Computed values

PBEsol run on Zn6S4SeTe (space group P3m1, trigonal) finished: calculated bandgap = 0.2 eV
HSE06 run on barium iridium cobalt boride BaIrCoB2 (space group I-4m2, tetragonal) finished: calculated bandgap = 0.0 eV
TPSS run on La-Ti-Pd compound LaTi2Pd2 (space group Fmmm, orthorhombic) finished: calculated bandgap = 0.0 eV
LDA run on Hf3In (space group Pm-3n), on the lattice of Ta3In finished: calculated bandgap = 0.0 eV
HISS+SOC run on Hg4Mg2Se3S3 (space group P1, triclinic) finished: calculated bandgap = 1.7 eV
r2SCANh run on cesium calcium manganese bromide Cs2CaMnBr6 (space group P-3m1, trigonal) finished: calculated bandgap = 4.3 eV
HSE06+D3(BJ) run on Bi2Te3 (space group Cm) finished: calculated bandgap = 0.7 eV; vs experimental value: Bi2Te3 (phase not stated): band gap = 0.15 eV (approximate value)
DSH run on ordered MgS0.25Se0.75 (space group Pm-3m, cubic), +1.6% uniaxial strain along [110] finished: calculated bandgap = 3.0 eV
HSE06 run on MgGe3S2Se2 (space group R-3m) finished: calculated bandgap = 0.8 eV
WC run on PbLaO2Br (space group I4mm, tetragonal), +1% biaxial strain in the (001) plane finished: calculated bandgap = 2.7 eV
vdW-DF run on Al2S3 (aluminium sulfide) (space group P3m1, trigonal) finished: calculated bandgap = 2.1 eV; vs experimental value: Al2S3 (α, P61): band gap = 4.1 eV (300 K)
PBEsol run on Lu2C3N6 (space group R-3c, rhombohedral), +0.8% uniaxial strain along [1-100] finished: calculated bandgap = 3.9 eV
MS-B86bl run on zirconium titanium selenide ZrTi2Se6 (space group R-3, rhombohedral), +4.5% biaxial strain in the (0001) plane (remark: doubtful: the gap is so narrow that the bands may be crossed or inverted) finished: calculated bandgap = 0.0 eV
HSE06 run on Ga7P2As2Sb3 (space group R3m, rhombohedral), on the lattice of In7P2As2Sb3 finished: calculated bandgap = 0.0 eV
TM run on BSiSbN4 (space group R3, rhombohedral), on the lattice of BSiPN4 finished: calculated bandgap = 3.3 eV
HSE06 run on ordered NaIn0.5Ga0.5H2 (space group Amm2, orthorhombic), +2.4% uniaxial strain along [001] finished: calculated bandgap = 1.3 eV
HSE06+D3(BJ) run on strontium silver arsenide Sr4AgAs (space group P2/m, monoclinic) finished: calculated bandgap = 0.0 eV
HSE06 run on W3V (space group Fm-3m) finished: calculated bandgap = 0.0 eV
HSE06 run on cesium lutetium oxide CsLuO2 (space group P63/mmc, hexagonal) finished: calculated bandgap = 4.0 eV
HSE06 run on kotulskite (PdTe) (space group P63/mmc), +1.2% biaxial strain in the (10-10) plane finished: calculated bandgap = 0.0 eV; vs experimental value: unstrained PdTe (P63/mmc): band gap = 0 eV (a metal, no gap)
HSE06 run on sodium tin arsenide NaSnAs (space group P3m1, trigonal) finished: calculated bandgap = 0.9 eV; vs experimental value: NaSnAs (P63mc): band gap = 0.65 eV (powder, diffuse reflectance)
HSEsol run on CsMgAgSe2 (space group Cmme) finished: calculated bandgap = 3.0 eV
rVV10 run on ordered MoPtSe3.5Te0.5 (space group P3m1, trigonal), on the lattice of Zr2Pt2Se7Te finished: calculated bandgap = 0.0 eV
WC run on V4CrFe (space group P4/mmm), +2% biaxial strain in the (001) plane, other dimensions held finished: calculated bandgap = 0.0 eV
vdW-DF2 run on akimotoite (magnesium metasilicate) finished: calculated bandgap = 5.6 eV; vs experimental value: MgSiO3 (enstatite, Pbca): band gap = 8.8 eV (300 K, normal-incidence specular reflectance)
B3PW91 run on BaSeBr (space group Immm, orthorhombic), -4.5% uniaxial strain along [010], other dimensions held finished: calculated bandgap = 2.8 eV
vdW-DF2 run on ordered Rb0.5Cs0.5NaSe0.5S0.5 (space group Imm2, orthorhombic) finished: calculated bandgap = 1.9 eV
r2SCAN run on Mg-Zn compound MgZn8 (space group I4/mmm, tetragonal) finished: calculated bandgap = 0.0 eV
revPBE0 run on Ga3Tl3SeS2Te3 (space group P1, triclinic), at 1 GPa finished: calculated bandgap = 1.4 eV
WC run on CsSbF6 (cesium hexafluoroantimonate) (space group Fm-3m, cubic) finished: calculated bandgap = 5.5 eV
rev-vdW-DF2 run on Sr-Mg-Ag compound SrMg3Ag2 (space group P6/mmm, hexagonal) finished: calculated bandgap = 0.0 eV
HSE06 run on ordered Cd0.5Zn0.5SnSb2 (space group I-4, tetragonal), at 4.5 GPa finished: calculated bandgap = 0.7 eV